Simulation summary

r²SCAN predicts that a neutral Zn monovacancy (VZn) (site 1 of 6) in MgZn6O7 [R3m] (simulation box of 42 atoms) has a mean outward shift of the defect site's first shell of neighbours of 0.227 Å and a largest shift of a host atom of 0.247 Å.
vdW-DF-cx predicts that the (11-20) surface of YInSn [P3m1] (11.4 Å film) has a work function of 3.81 eV.
rev-vdW-DF2 gives Bi4Se3 [C2/m] a volume of 30.7 Å³/atom. In the lab, Bi4Se3 (R-3m) shows a volume of 30.08 Å³/atom (diffraction).
r²SCAN predicts that TaW3N4 [P-6m2] has a lattice constant a of 2.877 Å, a lattice constant c of 11.52 Å, a density of 15.85 g/cm³, a mean distance to the nearest neighbour of 2.189 Å and a shortest distance between two atoms of 2.174 Å.
HSE06 gives Nb substituting for Ta in Ti3TaC2N2 [R-3m] (1 in 4) a substitution energy of 0.16 eV.
vdW-DF2 gives a nanosheet of PtS2Cl2 [C2/m] (3-layer-thick film) an electron affinity of 6.34 eV.
r²SCAN gives neutral Bi on the Cu site (BiCu) in Cs5CuBi2 [R-3m] (relative to the pure elements, supercell of 32 atoms) a formation energy of 0.28 eV.
PBEsol predicts that Nb6WRh [I4/mmm] has a volume of 16.8 Å³/atom.
LDA gives a neutral Ni vacancy (site 1 of 4) in Sc3Ni7P4 [C2/m] (28-atom cell, from the pure elements) (remark: doubtful: it includes the strain energy of another functional's geometry) a formation energy of 1.71 eV.
LDA predicts that substitutional Mg on the Ga site (MgGa) (site 2 of 7) in ordered Ga0.875Al0.125N [P3m1] (Mg doping level: 3.57%) has a computed widest gap near the Fermi level of 2.172 eV and a computed gap between filled and empty levels of 0.000 eV.
SevenNet-l3i5 (machine-learned potential) gives YSc2Te4 [C2/m] a bulk modulus of 41 GPa.
r²SCAN+SOC gives the TaTcIrAl(110) surface [F-43m] (6.5 Å thick film) (remark: doubtful: it includes the strain energy of another functional's geometry) a surface energy of 2.88 J/m2.
r²SCAN gives a neutral Nb monovacancy (VNb) (next to 3 C and 3 N) in TaNb3C2N2 [P-6m2] (relative to the pure elements, supercell of 32 atoms) a formation energy of 3.48 eV.
HSE06 gives a (10-10)-oriented film of Fe6Co5Ni (~10 Å thick ({211} of the parent cubic lattice), outermost Fe replaced by Pt) a work function of 4.86 eV.
AM05 predicts that TaNi6In [P4/mmm] has a density of states within about 0.4 eV of the Fermi level of 0.446 states/eV per atom.
r²SCAN+rVV10 gives the RhPt2Cu8(100) surface [C2/m] (12.7 Å thick film) (remark: doubtful: it includes the strain energy of another functional's geometry) a surface energy of 2.48 J/m2.
r²SCAN+rVV10 predicts that the B2 ScIr(110) surface (11.3 Å thick film) has a surface energy of 2.28 J/m2.
PBEsol predicts that Fe2Pt5Ni3 [P4/mmm] has a lowest optical phonon at the zone centre (negative if imaginary) of 47.34 cm⁻¹.
EV93 predicts that substitutional W on the Nb site (WNb) (site 2 of 2) in PtTiNb2S8 [P3m1] (1-in-8 replacement) has a density of states within about 0.4 eV of the Fermi level of 0.357 states/eV per atom.
SevenNet-0 (machine-learned potential) gives CsK2Li3Se3O12 [Imm2] (remark: doubtful: the cell and its end members may not have kept one structure) an energy of mixing from CsLiSeO4 and KLiSeO4 in the F-43m structure of -6.220 meV/atom.
PBEsol gives tetragonal SrZrO3 a volume of 13.7 Å³/atom. In the lab, SrZrO3 (Pnma) shows a volume of 13.79 Å³/atom (diffraction).
HISS gives the (11-20) surface of TiSe [P-6m2] (6.7 Å film) an ionization potential of 4.11 eV.
r²SCAN+D3(BJ)-ATM predicts that the (100) surface of Ca4Zn3In [I4/mmm] (5.2 Å film) has a density of states within about 0.2 eV of the Fermi level of 0.519 states/eV per atom.
HSE06 predicts that HgMoNi2 [P4/mmm] has an elastic constant C33 of 217.3 GPa, an elastic constant C44 of 83.22 GPa, a Poisson's ratio (Hill average) of 0.342, a longitudinal speed of sound in a polycrystal of 4.644 km/s, a transverse speed of sound in a polycrystal of 2.276 km/s and an elastic Debye temperature of 316.2 K.